DFT results

According to DFT (r2SCAN), BaLi2Ga (R-3m) has a lattice constant a of 4.685 Å, a lattice constant c of 17.06 Å, a density of 3.394 g/cm³, a mean distance to the nearest neighbour of 2.871 Å and a mean distance from Li to its 6 nearest neighbours of 2.787 Å.
At the r²SCAN+rVV10 level, TiTaMo4 (F-43m) shows a computed band gap of 0.00 eV.
According to PET-OMAD-S (machine-learned potential), LaPtCuZn2 (P4/nmm) (remark: doubtful: it relaxed to a cell whose proportions differ from the given one's by over 8%) has a shear modulus (Hill average) of 11.94 GPa, a Young's modulus (Hill average) of 34.32 GPa, an elastic constant C11 of 98.17 GPa, an elastic constant C12 of 84.87 GPa, an elastic constant C13 of 83.50 GPa and an elastic constant C33 of 116.1 GPa.
At the SevenNet-l3i5 (machine-learned potential) level, Mo2RhCo (P4/mmm) shows an elastic constant C44 of 93.89 GPa, a highest zone-centre vibration of the computed cell of 223.1 cm⁻¹, a Poisson's ratio (Hill average) of 0.405, a longitudinal speed of sound in a polycrystal of 5.528 km/s, a transverse speed of sound in a polycrystal of 2.211 km/s and an elastic Debye temperature of 310.6 K.
At the DFT (r2SCAN) level, LiTaO2 (P6_3/mmc) shows a volume of 9.5 Å³/atom.
According to DFT (r2SCAN), Nb2Al3Pt3 (Pmmm) (1 + 1 superlattice) has a mean distance from Pt to its 12 nearest neighbours of 2.806 Å.
According to mBEEF, NaLiTi2S4 (P2_1/m) (SL with (m, n) = (2, 2)) (remark: doubtful: it includes the strain energy of another functional's geometry) has an energy of formation of -1.50 eV/atom.
In the lab, V3Sn (Pm-3n) shows a volume of 15.44 Å³/atom (diffraction). According to hybrid DFT (HSE06), A15 V3Sn (Pm-3n) has a volume of 14.8 Å³/atom.